Simulation summary

We ran DFT-LDA on the (010) surface of CaSn (space group Cmcm) (17.2 Å film) and found that its WF is 2.78 eV.
When a freestanding sheet of NbS2 (niobium disulfide) (space group P63mc, #186) (4 layers) is calculated with r2SCAN meta-GGA, the WF is 5.46 eV.
We ran DFT (PBEsol) on ZrLiSiAs(100) surface (space group P4/nmm, #129) (3.6 Å film) and found that its WF is 4.40 eV.
We ran r2SCAN meta-GGA on the (111) surface of AuCu3-type YSn3 (space group Pm-3m) (8.1 Å film) and found that its WF is 4.08 eV.
In experiments on WSi2 (I4/mmm), the work function is 4.7 eV (approximate mid-value of reported values). We ran r2SCAN meta-GGA on tetragonal tungsten disilicide(001) surface (space group I4/mmm, #139) (15.6 Å film) and found that its WF is 4.61 eV.
We ran DFT (PBEsol) on CeFeSi(100) surface (space group P4/nmm, #129) (6.0 Å film) and found that its WF is 3.24 eV.
We ran DFT (PBEsol) on CoAg2Cu(010) surface (space group C2/m, #12) (8.0 Å film) and found that its WF is 4.32 eV.
When Hf2Au(110) surface (space group I4/mmm, #139) (6.8 Å film) is calculated with DFT (PBE), the WF is 3.85 eV.
When the (100) surface of Y3Ag2 (space group P4/mbm) (4.2 Å film) is calculated with DFT (PBE), the WF is 3.27 eV.
We ran DFT (PBE) on Pd2GeSi(010) surface (space group Pmc21, #26) (6.3 Å film) and found that its WF is 4.30 eV.
As measured, NiAl (Pm-3m) has a work function of 4.8 eV (single crystal, (110) face). We ran DFT (PBEsol) on a (001) slab of NiAl (nickel monoaluminide) (space group P213, #198) (11.6 Å film) and found that its WF is 4.25 eV.
We ran DFT (PBE) on the (100) surface of LuNi2B2C (space group I4/mmm) (3.5 Å film) and found that its WF is 4.51 eV.
When a freestanding sheet of TaMoS2Se2 (space group Cm, #8) (1 layer) is calculated with PBE+D3(BJ) (remark: doubtful), the WF is 5.65 eV.
We ran DFT (PBE) on YPt2Ga2(100) surface (space group I4/mmm, #139) (8.3 Å film) and found that its WF is 4.15 eV.
Experimentally, CoSi2 (Fm-3m) has a work function of 4.55 eV (polycrystal). We ran rVV10 on fluorite-type cobalt disilicide(111) surface (space group Fm-3m, #225) (12.4 Å film) and found that its WF is 5.10 eV.
We ran DFT (PBE) on Ba2Sb(100) surface (space group I4/mmm, #139) (10.6 Å film) and found that its WF is 2.14 eV.
We ran DFT-LDA on the (010) surface of Ru2PtNi (space group Cm) (6.6 Å film) and found that its WF is 5.06 eV.
When TiMoSi4(110) surface (space group F222, #22) (4.0 Å film) is calculated with DFT (PBEsol), the WF is 4.35 eV.
When MoFeGa(100) surface (space group I4mm, #107) (7.1 Å film) is calculated with DFT-LDA (remark: doubtful), the WF is 4.33 eV.
When TiMoC(11-20) surface (space group P3m1, #156) (7.5 Å film) is calculated with DFT (PBEsol), the WF is 3.60 eV.
We ran r2SCAN meta-GGA on Li2Sn5(100) surface (space group P4/mbm, #127) (10.2 Å film) and found that its WF is 3.90 eV.
We ran DFT (PBE) on Ge3C(11-20) surface (space group P-6m2, #187) (9.1 Å film) (remark: doubtful) and found that its WF is 4.33 eV.
We ran r2SCAN+rVV10 on B2 RuTi(110) surface (space group Pm-3m, #221) (6.5 Å film) and found that its WF is 4.73 eV.
When delta-titanium hydride(111) surface (space group Fm-3m, #225) (7.7 Å film) is calculated with optB88-vdW, the WF is 4.39 eV.
Measurements on PdSe2 (puckered pentagonal layered, Pbca) find a work function of 4.88 eV (film, 20 layers, Kelvin probe force microscopy). When a (001) slab of PdSe2 (palladium diselenide) (space group Pa-3, #205) (9.4 Å film) is calculated with DFT (PBE), the WF is 4.85 eV.
When HfTiN2(001) surface (space group Pmmn, #59) (15.8 Å film) is calculated with DFT (PBE), the WF is 3.69 eV.
When a freestanding sheet of ZrVS2Se2 (space group Pm, #6) (1 layer) is calculated with PBE+D3(BJ) (remark: doubtful), the WF is 5.42 eV.
We ran DFT-LDA on the (100) surface of Hf3Si2 (space group P4/mbm) (7.0 Å film) and found that its WF is 4.07 eV.
We ran PW91 on a substitutional As impurity at the Se site in a sheet of SnSeTe (14.3% As) (remark: doubtful) and found that its WF is 5.01 eV.
When the (010) surface of PdNiGeSi (space group Pmc21) (5.9 Å film) is calculated with r2SCAN meta-GGA, the WF is 4.24 eV.
When the (100) surface of ε-Cu3Sn (space group Pmmn) (8.5 Å film) is calculated with PBE+D3(BJ), the WF is 4.59 eV.
We ran DFT (PBE) on the (010) surface of HfTaNbC3 (space group Imm2) (9.0 Å film) and found that its WF is 3.40 eV.